First-principles data

Calculations on Ir3Co4Ru (space group Cm) with DFT-r2SCAN (remark: doubtful) yield an average volume per atom of 12.8 A^3/atom. With DFT-r2SCAN, we obtain for a sheet of CrSe2 (chromium diselenide) (remark: not the ground state) a net spin moment of 0.77 μB/atom. Calculations on Na2PbI4 (space group Imma) with DFT (LDA) (remark: doubtful: it includes the strain energy of another functional's geometry) yield a formation enthalpy of -1.24 eV per atom. Calculations on Li3BiO4 (space group I-43m) with SevenNet-0 (machine-learned potential) yield a bulk modulus B of 77 GPa. Calculations on Ta4Re (space group I4/m) (at 15 GPa) with DFT-r2SCAN yield a DOS near EF (about ±0.2 eV) of 0.716 states/eV per atom. Calculations on Sc6BC (space group P2/m) with MACE-MPA-0 (machine-learned potential) yield an average volume per atom of 20.3 A^3/atom. Calculations on Na2MnSnSe4 (space group I-4) (under uniaxial strain of -2.4% in the [001] direction) with DFT-HSE06 yield a maximum local spin moment of 4.412 μ_B. With DFT-PBEsol, we obtain for Zr3W2 (space group I4/mmm) (under uniaxial strain of +1.6% in the [001] direction) a DOS near EF (about ±0.2 eV) of 1.494 states/eV per atom, a total energy per atom referenced to zero strain of 1.318 meV per atom and an axial stress under uniaxial loading (tensile positive) of 1.578 GPa. With r2SCAN+D3(BJ), we obtain for V5S4Se6 (space group P3m1) (on the lattice of Sn5S4Se6) a calculated bandgap energy of 0.00 eV. With DFT-PBEsol, we obtain for Ba2NiAg3Si2 (space group P3m1) an average volume per atom of 23.1 A^3/atom. With DD-r2SCANH, we obtain for Li4Sr4Bi3Sb (space group I4mm) a calculated bandgap energy of 1.44 eV. Calculations on hexagonal zinc telluride (space group P63mc) (under uniaxial strain of -1% in the [11-20] direction) with DFT-HSE06 yield an electron effective mass of 0.12 m₀. In the lab, unstrained ZnTe (F-43m) shows an electron mass of 0.13 m_e. Calculations on InAl5P2As4 (space group Cm) (keeping the InAl5P2Sb4 lattice) with DFT-r2SCAN yield a mean nearest-neighbor separation of 2.563 Å and an average distance from the As site to its 4 nearest neighbors of 2.620 Å. Calculations on wurtzite-stannite Cu2CdSiSe4 with DFT-HSE06 yield a calculated bandgap energy of 1.60 eV. With DFT (LDA), we obtain for Cd3HgS4 (space group Amm2) ((010) plane strained biaxially by -0.75%) an electron effective mass of 0.10 m₀. Calculations on BaSn3S4 (space group Cmmm) (keeping the BaPb3S4 lattice) with DFT-r2SCAN yield a mean nearest-neighbor separation of 3.004 Å and an average distance from the Sn site to its 6 nearest neighbors of 3.019 Å. Calculations on Cu2ZnPbS4 (space group Ama2) with TPSS yield a DOS near EF (about ±0.4 eV) of 0.446 states/eV per atom. Calculations on CuAuAl2S4 (space group I-4) (at 2 GPa) with DFT-PBEsol yield a calculated bandgap energy of 1.31 eV. With DFT-PBEsol, we obtain for Ru2Nb2C3 (space group C2/m) (+2% biaxial strain in the (010) plane) a DOS near EF (about ±0.2 eV) of 0.400 states/eV per atom, a total energy per atom referenced to zero strain of 10.29 meV per atom and an avg. in-plane stress (+ = tension) of 7.156 GPa. Calculations on RhTeCl (space group C2/m) with r2SCAN+rVV10 (remark: doubtful) yield an electron effective mass of 0.44 m₀. Calculations on ZnCdS4 (space group P21/c) with DFT-PBEsol yield a mean first-shell distance ⟨R⟩ for the S site of 2.079 Å. With DFT-HSE06, we obtain for LaAgTiO4 (space group P4/nmm) an a-axis length of 3.715 Å, a unit-cell parameter c of 13.53 Å, a theoretical density of 6.379 g cm⁻³, a mean nearest-neighbor separation of 2.069 Å, a min. La–1NN distance of 2.381 Å and a longest La bond length in the first coordination shell of 2.677 Å. In experiments on LaAgTiO4 (P4/nmm), a = 3.747, c = 13.275 Å (diffraction). Calculations on Co3Au7 (space group C2/m) with AM05 yield a DOS near EF (about ±0.2 eV) of 1.219 states/eV per atom, a spin polarization near the Fermi level of -77.40 % and a maximum local spin moment of 1.804 μ_B. Calculations on Nb8Au (space group I4/mmm) with r2SCAN+SOC yield a DOS near EF (about ±0.2 eV) of 0.850 states/eV per atom. With DFT-r2SCAN, we obtain for MgIn7La4Pt2Li2 (space group P1) an a-axis length of 5.959 Å, a unit-cell edge length b of 8.836 Å, a unit-cell parameter c of 8.838 Å, a theoretical density of 7.676 g cm⁻³, a mean nearest-neighbor separation of 2.881 Å and a min. Li–1NN distance of 2.773 Å. With DFT-HSE06, we obtain for Sr2ZrTiO6 (space group P21/c) a calculated Eg (direct) of 4.251 eV. With DFT-PBEsol, we obtain for AuSbO2 (space group R-3m) a formation enthalpy of -0.06 eV per atom. Calculations on Fe3Zn (space group Immm) with vdW-DF-cx yield a DOS near EF (about ±0.2 eV) of 0.750 states/eV per atom, an average band velocity magnitude at EF of 2.750 10⁵ m/s, a spin polarization near the Fermi level of -0.60 %, a maximum local spin moment of 2.219 μ_B and an energy per atom referenced to the Fm-3m structure of -18.87 meV per atom. Calculations on VAu4 (space group C2/m) (applied [010]–[100] shear of +1.2%) with DFT-r2SCAN yield a net spin moment of 0.00 μB/atom. As measured, unstrained VAu4 (I4/m) has a saturation moment per atom of 0.2 μB (0 K, approximate value, ordered alloy). Calculations on BaMoS3 (space group Pm-3m) with DFT-r2SCAN yield a DOS near EF (about ±0.2 eV) of 0.520 states/eV per atom and a c44 of 42.69 GPa. With DFT-r2SCAN, we obtain for Pt4Ni3PdAu4Al4 (space group I4mm) a formation enthalpy of -0.51 eV per atom. Calculations on Sr2LuBiO6 (space group C2/m) ((010) plane strained biaxially by -1.6%) with DFT-PBEsol yield a total energy per atom referenced to zero strain of 6.876 meV per atom and an avg. in-plane stress (+ = tension) of -4.645 GPa.